{"formula": "Sc3MoN4", "sg": "P2/c, No. 13", "xc": "r2SCANh", "calculated smallest direct gap [eV]": 1.45, "calculated band gap including spin-orbit coupling [eV]": 1.29, "theoretical density [g/cc]": 5.46, "formation energy ΔEcp relative to the most competing phases [meV per atom]": -15}
{"formula": "BaGe7P12", "sg": "R-3, No. 148", "xc": "HSE06", "calculated smallest direct gap [eV]": 1.74}
{"formula": "BaAl2Te4", "sg": "P4/nbm, No. 125", "xc": "HSE06", "calculated smallest direct gap [eV]": 2.26, "calculated band gap including spin-orbit coupling [eV]": 2.00}
{"formula": "SrZn2O3", "sg": "Cmc21", "xc": "HSE06", "calculated smallest direct gap [eV]": 3.31, "theoretical density [g/cc]": 5.16, "formation energy ΔEcp relative to the most competing phases [meV per atom]": 7}
{"formula": "Mg2O(SO4)", "sg": "C2/m, No. 12", "xc": "HSE06", "calculated smallest direct gap [eV]": 6.51}
{"formula": "Ag3SnP7", "sg": "P21/m, No. 11", "xc": "HSE06", "calculated smallest direct gap [eV]": 1.22}
{"formula": "barium tungstate-II", "xc": "HSE06", "calculated smallest direct gap [eV]": 5.31, "theoretical density [g/cc]": 7.00, "formation energy ΔEcp relative to the most competing phases [meV per atom]": 53, "experiment": "BaWO4 (tetragonal, I41/a): density = 6.4 g/cm³"}
{"formula": "Pb2Ti3O8", "sg": "C2/m, No. 12", "xc": "HSE06", "calculated smallest direct gap [eV]": 3.00}
{"formula": "Sr2Bi2O2Te3", "sg": "C2/m, No. 12", "xc": "HSE06+D3", "calculated smallest direct gap [eV]": 1.59, "calculated band gap including spin-orbit coupling [eV]": 0.76, "theoretical density [g/cc]": 7.04, "formation energy ΔEcp relative to the most competing phases [meV per atom]": -20}
{"formula": "SrAlSiN3", "sg": "Cc, No. 9", "xc": "HSE06", "calculated smallest direct gap [eV]": 4.74}
{"formula": "Ag2CdGeTe3Se", "sg": "Cm", "xc": "HSE06", "calculated smallest direct gap [eV]": 0.56, "calculated band gap including spin-orbit coupling [eV]": 0.39}
{"formula": "La4Ti5Te3O24", "sg": "P1, No. 1", "xc": "HSE06", "calculated smallest direct gap [eV]": 3.33}
{"formula": "LaSiTe3", "sg": "P21/c", "xc": "HSE06", "calculated smallest direct gap [eV]": 2.23, "calculated band gap including spin-orbit coupling [eV]": 1.79}
{"formula": "TlScS2", "sg": "P63/mmc", "xc": "HSE06", "calculated smallest direct gap [eV]": 2.65, "calculated band gap including spin-orbit coupling [eV]": 1.24, "experiment": "band gap = 1.51 eV (optical)"}
{"formula": "BaMgBiF", "sg": "P4/nmm, No. 129", "xc": "HSE06", "calculated smallest direct gap [eV]": 1.50, "calculated band gap including spin-orbit coupling [eV]": 0.89, "experiment": "band gap = 0.9 eV (LaOAgS-type (1111) tetragonal, powder, diffuse reflectance)"}
{"formula": "NaMnVO4", "sg": "Pnma", "xc": "HSE06", "calculated smallest direct gap [eV]": 3.30}